At the DFT-LDA level, a Ti atom occupying a Ru lattice site in C54 RuAl$_2$ (site fraction 1/8) (remark: doubtful: it includes the strain energy of another functional's geometry) shows a substitution energy of 2.67 eV. At the HSE06 hybrid DFT level, a Hg atom occupying a Cu lattice site in CuCdAlTe$_3$ (Cm) (site fraction 1/6) shows a calculated widest gap near the Fermi level of 1.331 eV and a calculated gap between filled and empty levels of 0.000 eV. At the r2SCAN meta-GGA level, a neutral missing Pd atom (site 3 of 3) in ordered CaPd$_2$Ge$_{1.5}$Si$_{0.5}$ (P$\bar{4}$m2) (30-atom host supercell, chemical potentials taken from the elemental phases) shows a defect formation energy of 1.45 eV. According to SevenNet-l3i5 (machine-learned potential), a neutral missing Ag atom in BaMgAg (I4/mmm) (30-atom host supercell, chemical potentials taken from the elemental phases) has a defect formation energy of 0.68 eV. At the r2SCAN meta-GGA level, the (11$\bar{2}$0) surface of Nb$_4$SnC$_2$P (P$\bar{6}$m2) (t$_{film}$ = 8.1 Å) shows a mean distance to the nearest neighbour of 2.279 Å, a distance between the film's outermost nuclei of 7.036 Å and a shortest distance between two atoms of 2.065 Å. According to GGA-PBEsol, Sr4In2Au6Sn3Ge5 (Fmm2) has a density of states within about 0.4 eV of the Fermi level of 0.289 states/eV per atom and an energy of mixing from Sr2InAu3Sn4 and Sr2InAu3Ge4 in the P-4m2 structure of 5.886 meV/atom. According to r2SCAN meta-GGA, In$_3$SbTe$_2$ (C2/c) has a volume of 29.4 Å³ per atom. At the r2SCAN meta-GGA level, a (100) slab of ScPd$_7$Ge$_2$ (approximately 8 Å thick, indexed in the unit cell of the ordered structure) shows a density of states within about 0.2 eV of the Fermi level of 0.365 states/eV per atom. At the HSE06 hybrid DFT level, an In atom occupying a Pb lattice site (next to 6 Se) in MgPb$_5$S$_2$Se$_4$ (P$\bar{1}$) (site fraction 1/20) shows a calculated widest gap near the Fermi level of 0.706 eV and a calculated gap between filled and empty levels of 0.000 eV. According to MACE-MPA-0+D3(BJ) (machine-learned potential), a neutral Cd-on-Te antisite (site 2 of 7) in Cd6HgTe7 (R3m) (42-atom cell, from the pure elements) has a defect formation energy of 2.40 eV. According to GGA-PBEsol, ordered Ge$_{0.25}$Si$_{0.75}$ (Cmme) has a volume of 21.9 Å³ per atom. At the r2SCAN+rVV10 level, Cu$_6$MnO$_8$ (I4/mmm) shows a density of states within about 0.4 eV of the Fermi level of 0.350 states/eV per atom, a spin polarisation near the Fermi level of 7.36 % and a largest spin moment on one atom of 3.978 μB. At the HSE06 hybrid DFT level, the (10$\bar{1}$0) surface of Ni$_2$Zn$_2$Ge (P$\bar{3}$m1) (t$_{film}$ = 10.2 Å) (remark: doubtful: it includes the strain energy of another functional's geometry) shows a surface energy of 1.56 J/m². At the HISS level, the (10$\bar{1}$0) surface of HP-LaPdSn (t$_{film}$ = 6.6 Å) shows a work function of 2.74 eV. According to DFT-LDA, VRhSb (F$\bar{4}$3m) (remark: doubtful: it includes the strain energy of another functional's geometry) has an energy of formation of -0.22 eV per atom. According to r2SCAN meta-GGA, an Ir atom occupying a Ta lattice site in M'-type YTaO$_4$ (site fraction 1/4) has a substitution energy of 9.41 eV. According to GGA-PBEsol, a neutral missing Ti atom (6-fold site) in Ti$_6$AuAs$_2$ (P31m) (27-atom host supercell, chemical potentials taken from the elemental phases) has a defect formation energy of 1.50 eV. At the EAM (force field) level, the (001) surface of Fe$_3$Co$_2$ (I4/mmm) (t$_{film}$ = 21.1 Å) shows a surface energy of 1.81 J/m². Measurements on Co (P63/mmc) find a volume of 11.08 Å³/atom (diffraction). According to r2SCAN meta-GGA, alpha-Co (P6$_3$/mmc) has a volume of 10.6 Å³ per atom. According to rSCAN, the (010) surface of ordered Mg$_{0.4}$Cd$_{0.4}$Hg$_{0.2}$S (Cm) (t$_{film}$ = 8.2 Å) has a calculated band gap of 2.41 eV. At the MACE-MPA-0 (machine-learned potential) level, Ru$_2$Ni$_3$Cu$_2$ (R$\bar{3}$m) shows a bulk modulus of 208 GPa. According to DFT-LDA, the (010) surface of SrBiO2Br (P21/m) (10.6 Å film) has an ionization potential of 5.57 eV. According to GGA-PBEsol, the (11$\bar{2}$0) surface of Au$_2$Zn$_3$ (P$\bar{3}$m1) (t$_{film}$ = 8.6 Å) has a work function of 4.65 eV. According to r2SCAN meta-GGA, the (110) surface of Sc$_2$SiSe (Cmcm) (t$_{film}$ = 7.6 Å) has a density of states within about 0.2 eV of the Fermi level of 0.750 states/eV per atom. At the PET-OMat-S (machine-learned potential) level, NiPt$_3$S$_4$ (Fmmm) shows an energy of formation of -0.40 eV per atom. At the GGA-PBEsol level, an Au atom occupying a Cd lattice site (site 2 of 2) in MgCd$_2$Zn$_3$Se$_6$ (Cm) (site fraction 1/6) shows a substitution energy of 2.03 eV. At the GGA-PBEsol level, TaNbIrAl$_3$ (P6$_3$mc) shows an energy of formation of -0.59 eV per atom. At the r2SCAN-L level, a neutral Se-on-W antisite (site 1 of 2) in Ta2W2S3Se5 (P3m1) (48-atom cell) shows a density of states within about 0.4 eV of the Fermi level of 0.411 states/eV per atom. At the r2SCAN meta-GGA level, Ti$_3$Te$_4$ (C2/m) shows a shortest distance between two atoms of 2.706 Å. Experiment gives ZnO (phase not stated) a band gap of 3.37 eV (intrinsic ZnO). According to HSE06 hybrid DFT, ZnO (Pm$\bar{3}$n) has a calculated widest gap near the Fermi level of 2.671 eV and a calculated gap between filled and empty levels of 2.671 eV. At the r2SCAN meta-GGA level, the (001) surface of DySe (Fm-3m) (11.5 Å film) shows a work function of 2.24 eV. At the r2SCAN meta-GGA level, a neutral Y vacancy in YCoBN (P4/nmm) (32-atom cell) shows a density of states within about 0.4 eV of the Fermi level of 0.479 states/eV per atom.